According to r²SCAN, cubic TlCa3 [Fm-3m] has a volume of 33 Å³ per atom.
At the r²SCAN+rVV10 level, Na2LiAlF6 [P-1] shows a volume of 11 Å³ per atom. As measured, Na2LiAlF6 (P21/c) has a volume of 10.65 Å³/atom (diffraction).
At the r²SCAN+rVV10 level, orthorhombic In3Sr3N [Cmcm] shows a density of 5.46 g/cm³, an energy above competing phases of 35 meV/atom, a cohesive energy of 3.29 eV/atom and a states at Fermi level of 0.29 per eV per atom.
According to derived from a calculation of effective masses (r²SCAN on HSE06+D3's structure, without spin-orbit coupling), orthorhombic TlHS [Cmc21] has a mean hole mass within the layers in r2SCAN of 0.32 mₑ.
According to r²SCAN, rhombohedral PaNaO3 [R-3] has a magnetic moment of 0.0 μB per atom.
At the r²SCAN level, hexagonal BeReB4 [P-6m2] shows a magnetic moment of 0.0 μB per atom.
According to r²SCAN, LuHfO3F [P21] has a formation energy of -3.9 eV per atom.
At the HSE level, cubic HfK2F6 [Fm-3m] (remark: without LO-TO splitting) shows a highest zone-center phonon of 602 cm⁻¹.
According to r²SCAN, tetragonal AuHf2Sb3 [P-4m2] has a volume of 23 Å³ per atom.
According to r²SCAN, tetragonal Al3CuY [I4mm] has a formation energy of -0.5 eV per atom.
According to r²SCAN, tetragonal Ag2TbSi2 [I4/mmm] has a volume of 18 Å³ per atom. Measurements on it find a volume of 18.29 Å³/atom (diffraction).
At the r²SCAN level, tetragonal Zn4Th [I4/mmm] shows a magnetic moment of 0.0 μB per atom.